Computed values

1. Cd2Ti4N3 (space group R-3m): r²SCAN K0 162 GPa
2. Be2CO4 (space group I-42d): PBE K0 217 GPa
3. Cr2CoIr2B4 (space group Cmmm): r²SCAN K0 257 GPa
4. Cs2PbHgF6 (space group Fm-3m): r²SCAN K0 53 GPa
5. CsBiF6 (space group R-3): r²SCAN K0 15 GPa
6. Li2Gd2GaGe (space group P-6m2): r²SCAN K0 57 GPa
7. NaCaBi (space group P-62m): r²SCAN+rVV10 K0 32 GPa
8. half-Heusler YAuPb: r²SCAN K0 80 GPa
9. BeB2O4 (space group Pc): r²SCAN K0 210 GPa
10. GaAl(PO4)2 (space group C2): r²SCAN K0 15 GPa [expt.: Al0.5Ga0.5PO4 (alloy, C2221): bulk modulus = 19 GPa (synchrotron X-ray diffraction in a diamond anvil cell)]
11. Nd2O2S (neodymium oxysulphide) (space group P-3m1): r²SCAN K0 115 GPa
12. NaAl(CO3)2 (space group P-31c): r²SCAN K0 80 GPa
13. orthorhombic indium(II) sulfide (space group Pnnm): r²SCAN+rVV10 K0 34 GPa
14. beta-chromium oxide hydroxide (space group Pmn21): r²SCAN K0 182 GPa [expt.: bulk modulus = 191 GPa (300 K, synchrotron X-ray diffraction to 6.2 GPa)]
15. AgZnVO4 (space group Pc): r²SCAN K0 47 GPa
16. BaAl2GeSi (space group P4/mmm), NSP calculation: r²SCAN K0 51 GPa
17. Ca2Cr2Ge2C (space group I4/mmm): r²SCAN+rVV10 K0 82 GPa
18. VCrB4 (space group R3m): r²SCAN K0 262 GPa
19. CoRhGe2 (space group Pmn21): r²SCAN K0 160 GPa
20. K2LiAlH6 (space group R-3m): r²SCAN K0 28 GPa
21. pyrochlore thallium metaniobate: r²SCAN+rVV10 K0 142 GPa
22. AuBe (space group P213): PBE K0 150 GPa
23. Ti4Ru7Sn4 (space group P-43m): r²SCAN K0 204 GPa
24. YAlB4 (space group Pbam): r²SCAN K0 182 GPa